Mg/Ge co-substituted wurtzite AlN with cation-site fractions of 8.33% Mg and 8.33% Ge, stress-free, one quasi-random Al40Mg4Ge4N48 cell by PBEsol (remark: not checked against measurements) → lattice constant a 3.135 Å, lattice constant c 5.021 Å
rutile TiO2, (111) film strained 50% of the way to the lattice of SnO2, space group Cc, the ideal rutile cell's axes a ≤ b by r2SCAN+rVV10 (remark: not checked against measurements) → lattice constant a 4.656 Å, lattice constant b 4.656 Å, lattice constant c 2.956 Å, volume per formula unit 32.01 Å³, largest deviation of a cell angle from 90° 1.7 degrees
wurtzite GaN with Be on 8.33% of the cation sites and Si on 8.33% of the cation sites, stress-free, one quasi-random Ga40Be4Si4N48 cell by LDA (remark: not checked against measurements) → lattice constant a 3.106 Å, lattice constant c 5.065 Å
baddeleyite (ZrO2) by r2SCAN → lattice constant a 5.153 Å, lattice constant b 5.229 Å, lattice constant c 5.327 Å, lattice angle β 99.356 ° [experiment: a = 5.151, b = 5.212, c = 5.317 Å (high-resolution neutron powder diffraction, on the paper's own axes)]
hexagonal close-packed Pb by r2SCAN (remark: the lattice has imaginary phonons at 295 K in one or more functionals) → lattice constant a 3.5046 Å, lattice constant c 5.8273 Å [experiment: a = 3.48, c = 5.59 Å (diffraction)]
TiO2 in the rutile structure with Sc on 2 of the Ti sites and F on 2 of the O sites in 8 formula units, lowest arrangement found, stress-free, space group P1, the ideal rutile cell's axes a ≤ b by PBEsol (remark: not checked against measurements) → lattice constant a 4.648 Å, lattice constant b 4.650 Å, lattice constant c 3.018 Å, volume per formula unit 32.61 Å³, largest deviation of a cell angle from 90° 0.3 degrees
polar o-Hf0.5Zr0.5O2 with 6.25% of the cations replaced by Ce, (001) film at -3% biaxial strain, one quasi-random Hf15Zr15Ce2O64 cell by LDA (remark: not checked against measurements) → lattice constant a 5.058 Å, lattice constant b 4.874 Å, lattice constant c 5.160 Å
wurtzite GaN alloyed with B at 16.7% of the cation sites, (0001) film at +1% biaxial strain, one quasi-random Ga40B8N48 cell by r2SCAN (remark: not checked against measurements) → lattice constant a 3.107 Å, lattice constant c 5.026 Å
half-Heusler MgCuSb by RPBE → lattice constant a 6.316 Å [experiment: a = 6.15 Å]
polar Pca2₁ ZrO2 with cation-site fractions of 6.25% Ga and 6.25% Ta, stress-free, one quasi-random Zr28Ga2Ta2O64 cell by r2SCAN+rVV10 (remark: not checked against measurements) → lattice constant a 5.273 Å, lattice constant b 5.030 Å, lattice constant c 5.063 Å
ZB GaN containing 16.7% gadolinium (cation basis), stress-free, one quasi-random Ga40Gd8N48 cell by r2SCAN+rVV10 (remark: not checked against measurements) → lattice constant a 4.623 Å
Sc-doped rocksalt AlN with 58.3% of the cation sites substituted, stress-free, one quasi-random Sc28Al20N48 cell by r2SCAN+rVV10 → lattice constant a 4.326 Å
Yb-substituted GaN in the layered hexagonal phase, kept flat, with Yb at 16.7% cation-site occupancy, stress-free, one quasi-random Ga40Yb8N48 cell by PBEsol (remark: not checked against measurements) → lattice constant a 3.416 Å, lattice constant c 4.693 Å
L12 NbRh3 by r2SCAN → lattice constant a 3.8667 Å [experiment: a = 3.857 Å (diffraction)]
perovskite compound KNbO3, (001) film at +1% biaxial strain, space group Amm2, pseudocubic axes a ≤ b by PBEsol (remark: not checked against measurements) → lattice constant a 4.045 Å, lattice constant b 4.045 Å, lattice constant c 3.953 Å, volume per formula unit 64.68 Å³, mean bond angle at the anions that join octahedra 171.4 degrees
polar orthorhombic (Pca21) ZrO2 with Lu on 12.5% of the cation sites and Ta on 12.5% of the cation sites, stress-free, one quasi-random Zr24Lu4Ta4O64 cell by LDA (remark: not checked against measurements) → lattice constant a 5.209 Å, lattice constant b 5.013 Å, lattice constant c 5.032 Å
ZB AlN containing 8.33% boron (cation basis), stress-free, one quasi-random Al44B4N48 cell by PBEsol (remark: not checked against measurements) → lattice constant a 4.315 Å
layered hexagonal (held flat) GaN with Y on 16.7% of the cation sites, clamped to the wurtzite phase's (0001) plane at 0% biaxial strain, one quasi-random Ga40Y8N48 cell by PBEsol (remark: not checked against measurements) → lattice constant a 3.287 Å, lattice constant c 5.126 Å
β1-Mg3In by r2SCAN → lattice constant a (hexagonal axes) 6.308 Å, lattice constant c (hexagonal axes) 30.918 Å
8-formula-unit CaTiO3 perovskite supercell with 2 Zr substituted for Ti, one quasi-random cell, stress-free, space group P21, pseudocubic axes a ≤ b ≤ c by r2SCAN+rVV10 (remark: not checked against measurements; functionals give different space groups) → lattice constant a 3.854 Å, lattice constant b 3.864 Å, lattice constant c 3.870 Å, volume per formula unit 57.61 Å³, mean bond angle at the anions that join octahedra 151.3 degrees, largest deviation of a cell angle from 90° 1.3 degrees
rock-salt LaTe by RPBE (remark: without dispersion, so weakly bound layers or chains may lie too far apart) → lattice constant a 6.548 Å [experiment: a = 6.435 Å]
wurtzite Al0.67Sc0.33N alloyed with Ga at 8.33% of the cation sites, (0001) film at +3% biaxial strain, one quasi-random Al28Sc16Ga4N48 cell by PBEsol (remark: not checked against measurements) → lattice constant a 3.369 Å, lattice constant c 4.762 Å
rutile-phase TiO2 with 1 substitutional Ge on the Ti sublattice per 8-formula-unit supercell, (001) film at -2% biaxial strain, space group C2/m, the ideal rutile cell's axes a ≤ b by PBEsol (remark: not checked against measurements) → lattice constant a 4.484 Å, lattice constant b 4.484 Å, lattice constant c 2.977 Å, volume per formula unit 29.94 Å³, largest deviation of a cell angle from 90° 0.3 degrees
rutile-phase TiO2 with 3 gallium substituted for titanium and 1 interstitial gallium for every 16 formula units, lowest arrangement found, stress-free, space group P1, the ideal rutile cell's axes a ≤ b by r2SCAN+rVV10 (remark: not checked against measurements; the rutile cell can't hold a distortion that may lower it) → lattice constant a 4.598 Å, lattice constant b 4.696 Å, lattice constant c 2.941 Å, volume per formula unit 31.75 Å³, largest deviation of a cell angle from 90° 0.8 degrees
polar orthorhombic (Pca21) HfO2 with Sc on 6.25% of the cation sites and compensating vacancies on 1.56% of the O sites, (001) film at 0% biaxial strain, one quasi-random Hf30Sc2O63 cell by LDA (remark: not checked against measurements) → lattice constant a 5.174 Å, lattice constant b 4.977 Å, lattice constant c 5.009 Å
Sc-substituted AlN in the layered hexagonal phase, kept flat, with Sc at 41.7% cation-site occupancy, clamped to the wurtzite phase's (0001) plane at -3% biaxial strain, one quasi-random Al28Sc20N48 cell by PBEsol (remark: not checked against measurements) → lattice constant a 3.219 Å, lattice constant c 4.569 Å
layered hexagonal Al0.67Sc0.33N with Hf donors on 18.8% of the cation sublattice and compensating metal-site vacancies on 6.25% of it, flat layers imposed, stress-free, one quasi-random Al20Sc16Hf9N48 cell by PBEsol (remark: not checked against measurements) → lattice constant a 3.529 Å, lattice constant c 4.378 Å
(10-10) 180° domain wall in wurtzite Al0.574Sc0.213Y0.213N, the zigzag inversion boundary IDB*, one random arrangement of 216 sites by r2SCAN+rVV10 → lattice constant a (of a single domain) 3.362 Å, lattice constant c (of a single domain) 5.100 Å
Mg-substituted ZnO in the layered hexagonal phase, kept flat, with Mg at 50% cation-site occupancy, stress-free, one quasi-random Zn24Mg24O48 cell by r2SCAN (remark: not checked against measurements) → lattice constant a 3.460 Å, lattice constant c 4.297 Å
wurtzite GaN with B on 8.33% of the cation sites, (0001) film at -2% biaxial strain, one quasi-random Ga44B4N48 cell by r2SCAN+rVV10 (remark: not checked against measurements) → lattice constant a 3.063 Å, lattice constant c 5.144 Å
Mg/Mo co-substituted wurtzite AlN with cation-site fractions of 6.25% Mg and 2.08% Mo, stress-free, one quasi-random Al44Mg3MoN48 cell by LDA (remark: not checked against measurements) → lattice constant a 3.114 Å, lattice constant c 4.953 Å
8-formula-unit anatase TiO2 cell containing 1 substitutional Ga_Ti and 1 interstitial Li_i, lowest arrangement found, stress-free, space group P222, the ideal anatase cell's axes a ≤ b by PBEsol (remark: not checked against measurements) → lattice constant a 3.797 Å, lattice constant b 3.797 Å, lattice constant c 9.522 Å, volume per formula unit 34.32 Å³, largest deviation of a cell angle from 90° 0.1 degrees